Computed values

* marcasite-type CoTe₂(010) slab: r2SCAN vacuum work function 4.66 eV
* CaCdO2 [R-3m]: r2SCAN atomic volume 13.3 Å³/atom
* Cu₁₃Mg₃Co₇Pt₃O₂₆ [R3, no. 146], temperature: 300, grain: 50: Boltzmann equation in PET-MAD, on a structure that the potential relaxed and DFT didn't four-phonon scattering rate normalized to the total rate for heat-carrying phonons at 300 K (BTE with MLP force constants) 12.1 %, κ-weighted median phonon MFP (MLIP, BTE, 300 K) 324.0 nm, a-axis lattice thermal conductivity at 300 K (BTE, machine-learned potential) 19.93 W m⁻¹ K⁻¹, κ_lat along the b axis at 300 K from the phonon Boltzmann equation with a machine-learned potential 19.93 W m⁻¹ K⁻¹, lattice thermal conductivity κL in the c direction at 300 K from the phonon BTE with a machine learning interatomic potential 27.52 W m⁻¹ K⁻¹, direction-averaged κL for 50 nm grains at 300 K from the phonon BTE with an MLIP 5.43 W m⁻¹ K⁻¹
* Na₂Mg₂Zn₁₅ [R3̄m, no. 166]: r2SCAN net magnetic moment μ 0.00 μB/atom
* Mg₄CdS₅ [I4/m, no. 87]: first-order quasi-harmonic phonons in HSE06 (with r²SCAN's k-mesh correction) HSE06 volume at 300 K including vibrational effects 18.46 Å³/atom, proportion of the positive thermal expansion contribution cancelled by negative-Grüneisen phonons at 300 K in HSE06 0.00 %
* rock-salt YTe [Fm-3m]: r²SCAN+rVV10, for the best-conducting or the mean polarisation (remark: above a zero of ε1 at 2.34 eV that is too damped to count) lowest plasmon energy ħω_p (highest-conductivity or averaged polarization) 16.06 eV
* Li₃CuS₈ [R3̄, no. 148]: r2SCAN optical transmission window width above the lowest-energy plasmon 0.45 eV, photon-energy span of the hyperbolic band 0.00 eV, chroma C* 23, color coordinate L* 32, CIELAB red–green component 7, b* -22
* o-HfO₂ [Pca2₁, no. 29]: HSE06 atomic volume 11.1 Å³/atom [observed: HfO2 (P21/c): volume = 11.53 Å³/atom (diffraction)]
* CaV₂O₆ [P3̄, no. 147]: r2SCAN incompressibility 81 GPa [observed: CaV2O6 (C2/m): bulk modulus = 49.1 GPa (powder, high-pressure synchrotron X-ray diffraction)]
* TlAgGeTe₃(110) slab [P4/mcc, no. 124]: r2SCAN specific surface energy 0.19 J m-2
* CaAgBi [P6₃mc, no. 186]: r²SCAN+rVV10 atomic volume 26.1 Å³/atom
* Li₆Al₂Si [P3̄m1, no. 164]: PBEsol modulus of rigidity 33 GPa, tensile modulus 77 GPa
* Cs₃NiO₃ [Pbca, no. 61]: r²SCAN+U formation energy -1.24 eV atom⁻¹
* Cu₂SiTe₃(001) slab [Pnnm, no. 58]: r2SCAN specific surface energy 0.22 J m-2
* Ti₉Sn₄O₂₆ [I4₁/amd, no. 141]: B3LYP calculated minimum direct energy gap 4.06 eV, calculated band gap in the presence of spin-orbit coupling 3.85 eV, volumetric mass density 4.57 g/cc, energy relative to competing phases 47 meV/atom
* LaTh₃C₂N₂ [R3̄m, no. 166]: r2SCAN net magnetic moment μ 0.00 μB/atom
* LiAlGe3 [Pnma]: HSE06+D3 calculated Eg 0.00 eV
* CsSbCl3 [Pm-3m]: r²SCAN+rVV10 plasma frequency along the a axis 4.41 eV, ħω_p,b 4.41 eV, plasma frequency ωp along c 4.41 eV, highest Drude plasma frequency along any direction 4.41 eV
* orthorhombic perovskite NaSbO₃, temperature: 300, bands: hse06, carriers: electrons, doping: 19: AMSET (r²SCAN's bands fitted to HSE06's, with spin-orbit coupling) AMSET thermopower at n = 10¹⁹ cm⁻³ and T = 300 K -158 uV/K, maximum n-type power factor at 300 K (AMSET) 3.5 μW/(cm K²), peak n-type thermoelectric power factor S²σ at 300 K along the most favorable axis, from AMSET 3.8 μW/(cm K²), n-type power factor anisotropy at 300 K (AMSET, best-axis peak over worst-axis value at the same doping) 1.2, maximum figure of merit zT under electron doping at 300 K using an assumed lattice thermal conductivity 0.09
* LiCa₄Al₆Ge₆ [Im3̄m, no. 229]: r2SCAN atomic volume 20.1 Å³/atom
* Rb₆PtGe₂O₂S₆ [P2₁/c, no. 14]: the Bethe-Salpeter equation (on r²SCAN's bands) Bethe-Salpeter binding energy Eb of the first singlet exciton 1.458 eV, exciton singlet–triplet splitting 393.6 meV, oscillator strength f of the lowest-energy bright exciton, maximized over light polarization 0.4 per nm³, total oscillator strength density of the lowest-lying bright exciton 0.14 per nm³, energy of the first non-dark singlet exciton relative to the lowest singlet 1105 meV, energy offset ΔE of the lowest optically bright exciton from the lowest singlet state 1438 meV
* WRe₃ [P6₃/mmc, no. 194]: r2SCAN modulus of rigidity 100 GPa
* monoclinic WO₃ [P2₁/c, no. 14]: r2SCAN high-frequency dielectric constant 5.32, lowest zone-center optical phonon frequency 36 cm⁻¹, ω_max(Γ) with LO–TO splitting 1075 cm⁻¹, largest principal Born effective charge of W 10.29 e, largest principal refractive index 2.48 [observed: electronic permittivity = 5 (300 K)]
* CaMg₄O₅ [R3̄m, no. 166]: r2SCAN calculated Eg 4.83 eV